## ordered Sc0.2Ga0.4Al0.4N (R3m), P = 2.5 GPa
DFT (PBEsol) results
lattice constant a: 3.174 Å
lattice constant c: 39.23 Å
density: 4.489 g/cm³
mean distance to the nearest neighbour: 1.924 Å
shortest distance from N to its first shell of neighbours: 1.883 Å
longest distance from N to its first shell of neighbours: 2.109 Å

## ordered NiGe0.5Si0.5 (Pmn21), biaxially strained by -2% in the (010) plane
PET-OMat-S (machine-learned potential) results
volume: 12.6 Å³/atom

## SnSi5C6 (P3m1), under uniaxial strain of -3% in the [0001] direction
r2SCAN+D3(BJ)-ATM results
energy relative to the unstrained cell: 16.90 meV/atom
uniaxial stress, positive in tension: -16.35 GPa

## PbZnSeTe (P3m1)
DFT (PBE) results
hole mass (harmonic mean over directions): 0.495 m_e

## GeSi5C6 (P3m1)
DFT (PBEsol) results
shear modulus (Hill average): 179.5 GPa
Young's modulus (Hill average): 421.6 GPa
elastic constant C11: 477.7 GPa
elastic constant C12: 112.4 GPa
elastic constant C13: 58.93 GPa

## ZnO (P42/mnm), +0.5% biaxial strain in the (001) plane
PET-OMAD-S (machine-learned potential) results
energy relative to the unstrained cell: 0.252 meV/atom
mean in-plane stress, positive in tension: 0.657 GPa

## rock-salt silicon carbide (Fm-3m), under uniaxial strain of +1.2% in the [111] direction
DFT (PBE) results
remark: without LO-TO splitting
highest zone-center phonon frequency: 369 cm-1
experiment: unstrained SiC (3-layer polytype, F-43m): highest zone-centre phonon = 795 cm⁻¹ (Raman)

## sodium chromite (C2/m), biaxially strained by -1.5% in the (001) plane
DFT (PBEsol) results
calculated band gap: 1.34 eV

## BaFe2PBi (I4mm)
MACE-MPA-0 (machine-learned potential) results
formation energy: -0.36 eV/atom

## potassium hexafluororhodate(IV) (P-3m1)
DFT (r2SCAN) results
volume: 14.5 Å³/atom

## orthorhombic PtSi (Pnma), at 6 GPa
DFT (r2SCAN) results
volume: 14.6 Å³/atom
experiment: PtSi (Pnma) at ambient pressure: volume = 14.79 Å³/atom (diffraction)

## Pt2ZnCoO4 (P2/m), -2% biaxial strain in the (100) plane
PET-MAD-S 1.6 (machine-learned potential) results
volume: 10.5 Å³/atom

## Sr2RuNbO6 (I4/m), +1.6% biaxial strain in the (001) plane
MACE-MPA-0 (machine-learned potential) results
energy relative to the unstrained cell: 4.457 meV/atom
mean in-plane stress, positive in tension: 3.349 GPa

## Ag3In (P-3m1), +1.2% biaxial strain in the (0001) plane
PET-OMat-S (machine-learned potential) results
energy relative to the unstrained cell: 2.470 meV/atom
mean in-plane stress, positive in tension: 1.601 GPa

## MoRe2Se4 (P1)
DFT (r2SCAN) results
volume: 21.6 Å³/atom

## CSi9 (Cm), -1.2% uniaxial strain along [001]
DFT (PBE) results
density of states within about 0.2 eV of the Fermi level: 0.039 states/eV per atom
energy relative to the unstrained cell: 1.689 meV/atom
uniaxial stress, positive in tension: -2.478 GPa

## CuPt-ordered InP0.5As0.5, biaxially strained by +1% in the (0001) plane
DFT (PBE) results
remark: doubtful: the gap is so narrow that the bands may be crossed or inverted
calculated smallest direct gap: 0.093 eV

## MnFePd (I4mm), [001], [100] shear strain component = +3.6%
PW91 results
density of states within about 0.4 eV of the Fermi level: 1.059 states/eV per atom
largest spin moment on one atom: 3.084 μB

## CuAu-ordered Ga0.5Al0.5As, biaxially strained by -0.5% in the (001) plane
PET-OMAD-S (machine-learned potential) results
energy relative to the unstrained cell: 0.350 meV/atom
mean in-plane stress, positive in tension: -0.493 GPa

## Sr2MnS4 (I4/mmm), +2.4% biaxial strain in the (001) plane
DFT (PBEsol) results
remark: doubtful
energy relative to the unstrained cell: 7.929 meV/atom

## bismuth disulfide (C2/m), ε = +1.6% along [100], all other strain components zero
DFT (PBEsol) results
mean distance to the nearest neighbour: 2.452 Å
shortest distance from S to its first shell of neighbours: 2.059 Å
longest distance from S to its first shell of neighbours: 2.827 Å

## GaInNSb (P3m1), P = 1.5 GPa
rVV10 results
lattice constant a: 3.289 Å
lattice constant c: 26.23 Å
density: 6.492 g/cm³
mean distance to the nearest neighbour: 2.437 Å
shortest distance from Sb to its first shell of neighbours: 2.735 Å
longest distance from Sb to its first shell of neighbours: 3.692 Å

## TaMoPt4Si6 (Pm)
DFT (PBE) results
lattice constant a: 5.532 Å
lattice constant b: 3.554 Å
lattice constant c: 9.291 Å
density: 11.14 g/cm³
mean distance to the nearest neighbour: 2.462 Å
β of the conventional cell: 90.14 °

## Fe7Pt (Im-3m)
EAM (force field) results
volume: 11.5 Å³/atom

## Cu4In7Sb (R3m)
DFT (PBE) results
volume: 22.1 Å³/atom

## HfSi3O8 (Fmm2)
MACE-MPA-0 (machine-learned potential) results
volume: 20.7 Å³/atom

## AgCuIn2 (Pmm2)
DFT (PBEsol) results
lowest optical phonon at the zone centre (negative if imaginary): 38.09 cm⁻¹

## α-sodium hydroxide (Cmcm)
HSE06@PBE results
calculated smallest direct gap: 4.907 eV

## Sc2YN3 (Immm)
DFT (PBE) results
remark: doubtful
lowest optical phonon at the zone centre (negative if imaginary): 119.6 cm⁻¹

## ZnCd3Se4 (I-42m), -1.6% uniaxial strain along [110]
DFT-LDA results
energy relative to the unstrained cell: 0.658 meV/atom
uniaxial stress, positive in tension: -0.605 GPa

## Ni2Te2O9 (Fdd2)
PBE+U results
lattice constant a: 7.112 Å
lattice constant b: 28.57 Å
lattice constant c: 6.527 Å

## Sn4CuAu3 (P-3m1), +1% biaxial strain in the (0001) plane
DFT (PBE) results
volume: 22.9 Å³/atom